Computed values

In2GeBi2 in C2/m, monoclinic was studied in r²SCAN (remark: without LO-TO splitting), where its highest Γ-point phonon frequency equals 121 cm-1.

LiIrNiGa in Imm2, orthorhombic was studied in PBEsol, where its density of electronic states g(E) within roughly 0.4 eV on either side of the Fermi level equals 0.378 states/eV per atom and its max. Γ phonon freq. (computed cell) equals 480.9 cm-1.

Within HSE06, Fe7CoN2 in I4/mmm, tetragonal is found to have a density of electronic states g(E) within roughly 0.2 eV on either side of the Fermi level of 0.205 states/eV per atom, a DOS spin polarization near E_F of -62.06 % and a largest atomic spin magnetic moment of 3.192 μ_B.

Experimentally, KAsO3 (P21/c) has a volume of 17.18 Å³/atom (100 K, diffraction). KAsO3 (potassium metaarsenate) in R-3, rhombohedral was studied in r²SCAN, where its atomic volume equals 13 Å^3/atom.

MgCd3Ge2O8 in R-3m was studied in r²SCAN, where its reciprocal of the direction-averaged inverse hole effective mass equals 1.188 m0.

Within WC, Ba3Zn3SbAs2H3 in R3, rhombohedral is found to have an atomic volume of 21 Å^3/atom.

Sc2CuPdAl2 in C2/m, monoclinic was studied in SevenNet-0 (machine-learned potential) (remark: without LO-TO splitting), where its highest Γ-point phonon frequency equals 396 cm-1.

ordered Mg0.2Hg0.8Se in I-4m2, tetragonal was studied in r²SCAN, where its atomic volume equals 29 Å^3/atom.

Within PBEsol, ScNbSe4 in P2/c, monoclinic is found to have a computed bandgap of 0.0 eV.

CdSc2InN in P4/mmm, tetragonal was studied in rev-vdW-DF2, where its atomic volume equals 18 Å^3/atom.

Au3B2 in R-3c (on the lattice of Pt3B2) was studied in PBEsol, where its density of electronic states g(E) within roughly 0.2 eV on either side of the Fermi level equals 0.345 states/eV per atom.

CuPt2Si in C2/m was studied in PBEsol, where its mass density equals 14.87 g/cm^3, its avg. NN distance r_NN equals 2.474 Å, its unit-cell edge length a equals 7.192 Å, its unit-cell parameter b equals 7.529 Å, its unit-cell edge length c equals 5.351 Å and its lattice parameter β (conventional cell) equals 132.0 deg.

Experiment gives unstrained BAs (F-43m) a refractive index of 3.29 (at 657 nm, Fabry-Perot interference). Within G0W0+BSE, cubic boron monoarsenide in F-43m, cubic (uniaxially strained by +2% along [001]) is found to have a refractive index at 589 nm including excitonic effects of 3.390.

Within MGGAC, Zn4SeS2Te in Cm, monoclinic (uniaxially strained by +3.6% along [100]) is found to have a computed lowest direct band-gap energy E_dir of 1.638 eV.

Within r²SCAN+SOC, Ba2ScO4 in I4/mmm, tetragonal is found to have a density of electronic states g(E) within roughly 0.2 eV on either side of the Fermi level of 1.143 states/eV per atom.

Within r²SCAN, TaNbGe in Fmmm (-2% uniaxial strain along [001]) is found to have a computed bandgap of 0.0 eV.

Within r²SCAN, MgCdZn2O4 in R3m, rhombohedral (remark: doubtful) is found to have a κ_L,c(300 K) of 6.228 W/(m·K).

Within PBEsol, LaInO3 (lanthanum indium oxide) in P63/mmc, hexagonal (under 4 GPa pressure) is found to have a computed bandgap of 2.3 eV.

Within SCAN+rVV10, SrMg2BiSb in Cmcm (remark: doubtful: the gap is so narrow that the bands may be inverted) is found to have a reciprocal of the direction-averaged inverse hole effective mass of 0.271 m0.

In2Ga5P3As4 in R3m, rhombohedral was studied in r²SCAN, where its mass density equals 4.955 g/cm^3, its avg. NN distance r_NN equals 2.440 Å, its unit-cell edge length a equals 4.033 Å, its unit-cell edge length c equals 69.29 Å and its average nearest-neighbor distance at the 4-coordinate As site equals 2.474 Å.

Within r²SCAN, ZnGa2GeN4 in I-42m (+4.5% biaxial strain in the (001) plane, other dimensions held) is found to have an avg. NN distance r_NN of 1.961 Å, a minimum first-shell coordination distance d_min of N of 1.911 Å and a largest N–ligand distance in the first coordination shell of 2.114 Å.

BaLaGa4 in P6/mmm was studied in HSE12s, where its atomic volume equals 27 Å^3/atom.

Ga2At3 in I41/amd, tetragonal (+1.5% biaxial strain parallel to (110), zero out-of-plane strain) was studied in LDA, where its computed bandgap equals 0.0 eV.

TaVCu6Zn4 in I4/mmm, tetragonal (sheared by +1.2% between the [110] and [001] axes) was studied in r²SCAN, where its density of electronic states g(E) within roughly 0.4 eV on either side of the Fermi level equals 0.473 states/eV per atom, its strain-induced change in total energy equals 0.573 meV/atom and its τ equals 1.205 GPa.

IrCu2Al3 in Cmmm, orthorhombic was studied in r²SCAN, where its ρ(300 K) equals 11 uOhm cm.

WReS3Te in P3m1, trigonal was studied in HSE06+D3(BJ), where its density of electronic states g(E) within roughly 0.2 eV on either side of the Fermi level equals 0.280 states/eV per atom.

AlB4P3As2 in R3m (at 6 GPa) was studied in HSE12, where its computed bandgap equals 0.9 eV.

Within HISS, CoVO3 in Cmcm, orthorhombic is found to have a largest atomic spin magnetic moment of 2.660 μ_B.

Within HSE06+D3, TeSe2 in C2, monoclinic is found to have a unit-cell edge length a of 8.020 Å, a unit-cell parameter b of 4.376 Å, a unit-cell edge length c of 5.208 Å, a mass density of 5.190 g/cm^3, an avg. NN distance r_NN of 2.441 Å and a lattice parameter β (conventional cell) of 91.42 deg.

Within PBEsol, ScRhCuAl in F-43m, cubic is found to have a min. optical phonon freq. at Γ (imag. as negative) of 121.4 cm-1, an electron-phonon coupling constant λ of 0.431 and an electronic mean free path ℓ at 300 K of 5.369 nm.

Within PBEsol, ZrIr2In in Pmmm, orthorhombic is found to have a ρ(300 K) of 11 uOhm cm.

Within r²SCAN, Pb3SSe2 in C2/c, monoclinic is found to have an atomic volume of 29 Å^3/atom.